* triclinic Nb$_5$TaZr$_2$O$_{12}$ (space group P1): GGA-PBEsol (remark: doubtful) ε(0) 15.1
* tetragonal ZnYMgCa (space group P4mm): LDA (VWN) calculated electronic band gap 0.00 eV
* cubic InPd (space group P2$_1$3): r²SCAN ρ(300 K) 12.2 μΩ·cm
* orthorhombic RuB$_2$, (100)-plane biaxial strain: +1%, cell clamped out of plane: vdW-DF3-opt1 calculated electronic band gap 0.00 eV; vs measured: unstrained RuB2 (orthorhombic layered, puckered boron honeycomb, Pmmn): band gap = 0 eV (metallic, no gap)